With GGA-PBE, we obtain for B1 beryllium telluride a near-Fermi-level density of states (DOS, window half-width ≈ 0.2 eV) of 0.310 states/eV per atom, a Fermi velocity averaged over the Fermi surface of 6.770 10⁵ m/s and a ΔE relative to the ZB phase of 508.7 meV/atom.
Calculations on ZnCd$_{2}$MgSe$_{4}$ (space group P1) with GGA-PBEsol yield a V/N of 26 A^3/atom.
Calculations on Ga$_{3}$PAs$_{2}$ (space group Cm) with MACE-MPA-0 (machine-learned potential) yield a lowest optical-branch frequency at the BZ center (negative for an imaginary mode) of 69.66 cm-1.
Calculations on ZrCuTlN$_{2}$ (space group P-4m2) with LDA yield a heat of formation of -0.4 eV atom⁻¹.
Calculations on ZrHf$_{5}$N$_{6}$ (space group P-62m) ([0001] axis strained uniaxially by +1.5%) with r2SCAN+SOC yield a near-Fermi-level density of states (DOS, window half-width ≈ 0.4 eV) of 0.265 states/eV per atom.
Calculations on an ultrathin sheet of copper difluoride (CuF$_{2}$) with GGA-PBEsol yield a net spin moment of 0.3 μB per atom.
Calculations on GaKSTe (space group R3m) with HSE06@PBE yield a calculated VBM–CBM gap of 1.6 eV.
Calculations on copper zinc tin selenide (Cu$_{2}$ZnSnSe$_{4}$) (space group I-42m) (-2.4% (110) biaxial strain) with GGA-PBE yield a V/N of 23 A^3/atom. When unstrained Cu2ZnSnSe4 (I-42m) is measured, the volume is 22.93 Å³/atom (diffraction).